First-principles data

Sn₂Ge₅Te₇ [R3̄m], -2% [0001] uniaxial strain by PET-OMAD-S (machine-learned potential) → atomic volume 26.9 Å³/atom
In₄Rh₆TiHf [Amm2], (001) biaxial strain, ε = +1% by GGA-PBEsol → atomic volume 16.2 Å³/atom
SnY₄AsS₂ [P2/m] by HSE → atomic volume 24.2 Å³/atom
GaCo₄Ni₃ [P4/mmm] by MACE-MPA-0 (machine-learned potential) → atomic volume 11.3 Å³/atom
Ti6CrSb2 [Amm2], -2% uniaxial strain along [001] by MACE-MPA-0 (machine-learned potential) (remark: doubtful: it relaxed to a cell whose proportions differ from the given one's by over 8%) → atomic volume 17.5 Å³/atom
trimanganese silicide (Mn₃Si) [Pm3̄n], at p = 6 GPa by SevenNet-0 (machine-learned potential) → atomic volume 10.7 Å³/atom [measured: Mn3Si (Fm-3m) at ambient pressure: volume = 11.71 Å³/atom (diffraction)]
Bi₂PdBa [Cmcm] by GGA-PBEsol → atomic volume 30.1 Å³/atom
2H-YCuO2 [P63/mmc], -3% biaxial strain in the (0001) plane by PET-OMat-S (machine-learned potential) → atomic volume 14.9 Å³/atom